First-principles data

With MS-PBEl, we obtain for RuF2Br2 [Cmmm] (remark: not the ground state; doubtful) a hole mass (harmonic mean over directions) of 1.305 m_e.
Measurements on HgSe (F-43m) at ambient pressure find a volume of 28.15 Å³/atom (diffraction). With r²SCAN+D3(BJ), we obtain for cinnabar-type mercury selenide (at 2 GPa) a volume of 24.8 Å³ per atom.